Simulation summary

As measured, TaC (Fm-3m) has a volume of 11.04 Å³/atom (diffraction). According to DFT-PBEsol, tantalum carbide (TaC) (space group P63mc) (P63mc (form 2) before relaxation) has an atomic volume of 14 Å^3/atom. At the DFT-r2SCAN level, W6RhPt intermetallic (space group P4/mmm) (remark: doubtful: it includes the strain energy of another functional's geometry) shows a formation enthalpy of 0.1 eV per atom. Experiment gives Si3N4 (amorphous) a band gap of 5.0 eV (298 K). According to PBE0@PBE, willemite-II Si3N4 (space group I-43d) has a calculated VBM–CBM gap of 6.2 eV. At the MACE-MPA-0 (machine-learned potential) level, IrRhPd2 (space group C2/m) shows a bulk modulus K of 238 GPa. According to PET-MAD-S 1.6 (machine-learned potential), Zr2PtNiSn2 intermetallic (space group R3m) (ε_[1-100] = -1.5%, uniaxial) has an atomic volume of 20 Å^3/atom. According to DFT-r2SCAN, VFeO2F2 (space group Pmc21) has a net magnetic moment μ of 0.5 μ_B/atom. At the GFN1-xTB (tight binding) level, Ge5Si7 (space group Cm) ((001) plane strained biaxially by +1%) (remark: doubtful: the gap is so narrow that the bands may be inverted) shows an electron effective mass m* of 0.30 m_e. In experiments on BaTiO3 (tetragonal, P4mm), the smallest direct gap is 3.13 eV (single crystal, 298 K, from k^2 extrapolation, optical absorption edge). At the GW (G0W0@PBE) level, BTO (BaTiO3) (space group Amm2) shows a calculated minimum direct band gap of 4.085 eV. Experiment gives unstrained ZrO2 (monoclinic, P21/c) a highest zone-centre phonon of 753 cm⁻¹ (powder, Raman spectroscopy). According to DFT-PBEsol, rutile-type ZrO2 (space group P42/mnm) (+3.6% biaxial strain in the (001) plane) (remark: without LO-TO splitting) has a highest-frequency Γ mode without LO–TO splitting of 708 cm-1. At the DFT-PBEsol level, barium zirconium ruthenium oxide (Ba2ZrRuO6) (space group Fm-3m) ((001) plane strained biaxially by -1%) shows a D(E) averaged from about 0.2 eV below to about 0.2 eV above E_F of 0.264 states/eV per atom, a spin polarization ratio near the Fermi energy of -93.25 % and a maximum atom-resolved spin moment of 1.069 μ_B. At the rev-vdW-DF2 level, a 2D sheet of platinum(II) sulfide (PtS) shows a lowest ω_opt(Γ) (< 0 if imaginary) of 121.4 cm-1. According to MACE-MPA-0 (machine-learned potential), yttrium scandium nickel antimonide (Y3ScNi4Sb4) (space group P-43m) has a formation enthalpy of -0.9 eV per atom. At the MACE-MPA-0 (machine-learned potential) level, indium aluminum arsenide (In2AlAs3) (space group Pm) (ε_[100] = -2.4%, uniaxial) shows an atomic volume of 27 Å^3/atom. According to DFT-PBEsol, KInSn intermetallic (space group F-43m) has a longitudinal wave speed c_L in a polycrystal of 3.127 km/s, an aggregate shear-wave velocity V_S of 1.776 km/s and an elastic Debye temperature θ_D of 184.4 K. According to LAK, cadmium scandium aluminum telluride (CdScAlTe4) (space group I-4) has an electron effective mass m* of 0.46 m_e. Measurements on unstrained Ag2O (Pn-3m) find a density of 7.14 g/cm³ (298 K). At the DFT-PBE level, cubic silver(I) oxide (space group Pn-3m) (ε_[110] = -0.8%, uniaxial) shows a mass per unit volume of 6.916 g/cm³, an avg. NN distance r_NN of 2.083 Å, a minimum first-shell distance around O of 2.082 Å, a longest O–X distance (X = first-shell neighbor) of 2.084 Å and a mean lateral strain ε_lat of 0.391 %. According to PET-OMAD-S (machine-learned potential), CdZnSi2O6 (space group R3) (ε_[1-100] = -1.5%, uniaxial) has a strain energy of 1.936 meV atom⁻¹ and a tension-positive uniaxial stress of -4.167 GPa. At the DFT-PBE level, Ga4AsPSb2 (space group Pm) (remark: without LO-TO splitting) shows a highest-frequency Γ mode without LO–TO splitting of 324 cm-1. As measured, Sn4SSe3 (alloy, Pnma) has a band gap of 0.99 eV (77 K). At the HSE06@PBE level, Sn4SSe3 (space group Pm) shows a calculated minimum direct band gap of 1.295 eV. At the GFN1-xTB (tight binding) level, TiMo2PtS8 (space group P3m1) (-1% biaxial strain in the (0001) plane) (remark: doubtful: it relaxed to a cell whose proportions differ from the given one's by over 8%) shows an atomic volume of 17 Å^3/atom. When MoO3 (orthorhombic alpha-MoO3, Pnma) is measured, the smallest direct gap is 3.2 eV (nanostructure, diffuse reflectance spectroscopy). According to DFT (LDA), molybdenum(VI) oxide-II (space group P21/m) (ε_[010] = -0.5%, uniaxial) has a calculated minimum direct band gap of 2.269 eV. At the DFT-PBEsol level, HfTi3O8 (space group Cm) (+1.2% biaxial strain in the (010) plane) shows a cell length a of 12.58 Å, a b of 3.762 Å, a lattice parameter c of 6.713 Å, a mass per unit volume of 4.922 g/cm³, an avg. NN distance r_NN of 1.879 Å and a minimum first-shell distance around Hf of 1.978 Å. According to DFT-PBEsol, ordered Sc0.6In0.4N (space group R-3m) ((0001) plane strained biaxially by +1.5%) has an atomic volume of 12 Å^3/atom. At the PET-OMat-S (machine-learned potential) level, magnesium copper oxide (MgCuO2) (space group R-3m) shows an atomic volume of 10 Å^3/atom.